{"compound": "tetragonal Ti₃Cu₂Zn", "space_group": "P4/mmm", "method": "LAK", "remark": "doubtful: it includes the strain energy of another functional's geometry", "E_form [eV/atom]": -0.09}
{"compound": "tetragonal Y₂HfP₃", "space_group": "I4/mmm", "method": "HISS+SOC", "density of states N(E) averaged over approximately E_F ± 0.4 eV [states/eV per atom]": 0.204}
{"compound": "monoclinic BiSBr", "space_group": "P2₁/m", "system": "+1.6% isotropic strain within the (100) plane", "method": "DD-r2SCANH", "computed band-gap energy [eV]": 2.55, "experimental value": "unstrained BiSBr (SbSI type, Pnma): band gap = 1.88 eV"}
{"compound": "gamma-MoC", "system": "ε_biax = +3% in the (101̄0) plane, all other strains zero", "method": "MS2", "density of states N(E) averaged over approximately E_F ± 0.2 eV [states/eV per atom]": 0.215, "average Fermi velocity [10⁵ m/s]": 5.190, "ΔE vs. the undeformed cell [meV per atom]": 49.75, "average in-plane normal stress (+ tensile, − compressive) [GPa]": 24.32}
{"compound": "hexagonal CoNi₅", "space_group": "P6̄m2", "method": "WC", "density of states N(E) averaged over approximately E_F ± 0.2 eV [states/eV per atom]": 1.571, "spin polarisation near the Fermi level [%]": -79.01, "maximum local spin moment [μ_B]": 1.746}
{"compound": "cubic NbRuAs", "space_group": "F4̄3m", "method": "DFT-LDA", "Poisson's ratio from the Hill-averaged bulk and shear moduli": 0.345, "longitudinal sound velocity v_l (polycrystalline) [km/s]": 5.923, "S-wave velocity of the polycrystalline material [km/s]": 2.880, "elastic-constant Debye temperature T_D [K]": 375.8}
{"compound": "orthorhombic CsAuS", "space_group": "Cmcm", "method": "MACE-MPA-0 (machine-learned potential)", "remark": "doubtful: it relaxed to a cell whose proportions differ from the given one's by over 8%", "cell volume per atom [Å^3/atom]": 36.1}
{"compound": "tetragonal ordered Cs₀.₅Rb₀.₅NaS", "space_group": "P4mm", "method": "PET-MAD-S 1.6 (machine-learned potential)", "bulk modulus K [GPa]": 23}
{"compound": "tetragonal Rb₂MnSnS₄", "space_group": "I4̄2m", "method": "SevenNet-l3i5 (machine-learned potential)", "cell volume per atom [Å^3/atom]": 28.2}
{"compound": "delafossite ScCuO₂", "space_group": "R3̄m", "method": "TPSSh", "computed direct gap E_g,dir [eV]": 3.117, "experimental value": "optical gap = 3.88 eV (3-layer polytype, powder, UV-vis absorption spectra)"}
{"compound": "tetragonal ordered AlAs₀.₈Sb₀.₂", "space_group": "I4̄", "method": "DFT (PBEsol)", "minimum optical phonon frequency ω_min at the Γ point (imaginary modes negative) [1/cm]": 94.37, "orientationally averaged electronic relative permittivity ε_r,∞": 10.21, "average lattice thermal conductivity at room temperature [W/(m K)]": 35.93, "lattice thermal conductivity κ_⊥ (normal to c) at room temperature [W/(m K)]": 36.40, "κ_ph ∥ c at room temperature [W/(m K)]": 35.01, "mean phonon thermal conductivity κ_ph at room temperature, excluding phonon-isotope scattering [W/(m K)]": 36.25}
{"compound": "hexagonal WAu₃", "space_group": "P6₃/mmc", "method": "DFT (PBEsol)", "computed band-gap energy [eV]": 0.00}
{"compound": "rhombohedral Hf₃S", "space_group": "R3̄c", "method": "DFT (PBEsol)", "cell volume per atom [Å^3/atom]": 20.1}
{"compound": "hexagonal MnAl₂Si", "space_group": "P6₃/mmc", "method": "HSE06 hybrid DFT", "cell volume per atom [Å^3/atom]": 13.4}
{"compound": "orthorhombic ordered CeCoSi₂.₅Ge₀.₅", "space_group": "Amm2", "method": "HSE06 hybrid DFT", "cell volume per atom [Å^3/atom]": 15.8}
{"compound": "orthorhombic Zr₃SiSe", "space_group": "Cmcm", "system": "ε_biax = +2.4% in the (001) plane, all other strains zero", "method": "HISS", "density of states N(E) averaged over approximately E_F ± 0.2 eV [states/eV per atom]": 0.271, "ΔE vs. the undeformed cell [meV per atom]": 18.46, "average in-plane normal stress (+ tensile, − compressive) [GPa]": 5.637}